Computed values

tetragonal CaTiCu2Ge (I-4m2, no. 119), same cell size and shape as CaTiIr2Ge by hybrid DFT (HSE06) -> computed band gap 0.0 eV
tetragonal ZnWO4 (I41/a, no. 88) by vdW-DF-cx -> ΔH_f -2.1 eV per atom [experiment: ZnWO4 (P2/c): formation enthalpy = -1231 kJ/mol, or -2.126 eV/atom (298 K, Kubaschewski's thermochemical tables)]
monoclinic KRb3Ge2As4 (Cm, no. 8) by DFT-PBEsol -> volume 32 Å^3/atom
CrRh2 (P63/mmc), -1% biaxial strain in the (11-20) plane by hybrid DFT (HSE06) -> volume 13 Å^3/atom